Calculations on monoclinic In5Ga3Se5S3 (space group Pm, no. 6) ((001)-plane biaxial strain: +2%) with r2SCAN+D3(BJ) yield a maximum first-shell Ga–neighbour separation r_max of 2.629 angstrom and an out-of-plane strain normal to (001) of -1.424 %.

With r2SCAN+D4, we obtain for monoclinic ordered Ga0.5Al0.5Sb (space group Cm, no. 8) a directionally averaged hole effective mass (harmonic mean) of 0.177 m₀.

With PBE, we obtain for ScIn3O6 (space group P-3m1) (-0.8% uniaxial strain along [11-20]) a strain energy per atom of 0.351 meV per atom and a uniaxial stress (tension positive) of -0.955 GPa.

Calculations on Ge2SeTe (space group Pmn21) (+1.12% shear strain between [001] and [010]) with GW (G0W0 from PBEsol) yield a computed band-gap energy of 0.61 eV.

Calculations on monoclinic TaWMo6 (space group Pm, no. 6) ((001)-plane biaxial strain: -1%) with PET-OMAD-S (machine-learned potential) yield a strain energy per atom of 3.524 meV per atom and a mean in-plane stress (negative in compression) of -3.591 GPa.

Calculations on monoclinic PbGe3Se4 (space group Cm, no. 8) ((010)-plane biaxial strain: -2%) with PBEsol yield a unit-cell parameter a of 11.28 angstrom, a unit cell dimension b of 8.153 angstrom, a c-axis length of 3.994 angstrom, a density of 6.704 g/cc, a nearest-neighbor distance averaged over all atoms of 2.683 angstrom and a shortest Se–neighbor distance in the first coordination shell of 2.634 angstrom.

With LDA, we obtain for Sc3In2Al3N8 (space group Cm) (Cm order with 67% unlike pairs) (remark: doubtful: it includes the strain energy of another functional's geometry) an energy difference ΔE with respect to the C2/m arrangement having 33% dissimilar-atom pairs of 47.92 meV per atom.

When CO2 (Pa-3) is measured, the volume is 14.82 Å³/atom (150 K, diffraction). Calculations on cubic CO2 (space group Fd-3m, no. 227) with MACE-MPA-0+D3(BJ) (machine-learned potential) yield a volume of 10.3 Å3/atom.

Calculations on Sn5Si2C3 (space group Cm) with LAK (remark: doubtful: it includes the strain energy of another functional's geometry) yield a ΔEf of 0.90 eV/atom.

With rev-vdW-DF2, we obtain for trigonal SnReS4 (space group P3m1, no. 156) a unit-cell parameter a of 3.525 angstrom, a c-axis length of 11.45 angstrom, a density of 5.837 g/cc and a nearest-neighbor distance averaged over all atoms of 2.491 angstrom.

Calculations on tetragonal Hf2ZrSnS8 (space group P-42m, no. 111) (5 GPa) with MACE-MPA-0 (machine-learned potential) yield a volume of 19.8 Å3/atom.

With MACE-MPA-0 (machine-learned potential), we obtain for pre-perovskite PbTiO3 ((110)-plane biaxial strain: -0.75%) a strain energy per atom of 0.778 meV per atom and a mean in-plane stress (negative in compression) of -1.081 GPa.

Calculations on orthorhombic MoAl (space group Cmmm, no. 65) with PBEsol yield a speed of sound (shear waves, polycrystal) of 3.510 km s⁻¹ and a ΘD (elastic) of 474.5 K.

Measurements on unstrained ZnSe (cubic, F-43m) find a band gap of 2.6 eV. Calculations on ZnSe (space group P63mc) (on the lattice of ZnS) with r²SCAN yield a computed band-gap energy of 2.56 eV.

With optB86b-vdW+U, we obtain for trigonal NaCoO2 (space group P-3m1, no. 164) (remark: doubtful: it includes the strain energy of another functional's geometry) a relative total energy (R-3m phase taken as zero) of 44.99 meV per atom.

Calculations on trigonal In5YN6 (space group P31m, no. 157) with PET-MAD-S 1.6 (machine-learned potential) yield a volume of 16.0 Å3/atom.

Calculations on rhombohedral ordered PbS0.5Se0.5 (space group R-3m, no. 166) ((0001)-plane biaxial strain: +1.5%) with PBE yield a strain energy per atom of 2.834 meV per atom and a mean in-plane stress (negative in compression) of 1.078 GPa.

Experiment gives unstrained LaAlO3 (Pm-3m) a volume of 11.08 Å³/atom (diffraction). With PBE, we obtain for tetragonal LaAlO3 (space group I4/mcm, no. 140) (+1% [001] uniaxial strain) a volume of 11.2 Å3/atom.

With PBE, we obtain for cubic PdPt3 (space group Pm-3m, no. 221) a lowest Γ-point phonon frequency excluding acoustic modes (imaginary reported as negative) of 119.1 cm^-1.

With PET-OMat-S (machine-learned potential), we obtain for fcc Cu (+3% [111] uniaxial strain) a strain energy per atom of 6.075 meV per atom and a uniaxial stress (tension positive) of 5.406 GPa.

Calculations on cubic Cd3PbS4 (space group Pm-3m, no. 221) with PET-OMAD-S (machine-learned potential) yield a volume of 21.2 Å3/atom.

Calculations on B2NP (space group P3m1) with PBEsol yield a lowest Γ-point phonon frequency excluding acoustic modes (imaginary reported as negative) of 266.6 cm^-1.

With MACE-MPA-0 (machine-learned potential), we obtain for tetragonal Ba3In2O6 (space group I4/mmm, no. 139) (-2.4% [001] uniaxial strain) a strain energy per atom of 3.841 meV per atom and a uniaxial stress (tension positive) of -2.855 GPa.

Calculations on trigonal ordered Mg0.375Zn0.625O (space group P3m1, no. 156) (P3m1 site ordering, fraction of unlike pairs = 25%) with MACE-MPA-0+D3(BJ) (machine-learned potential) yield a volume of 12.0 Å3/atom.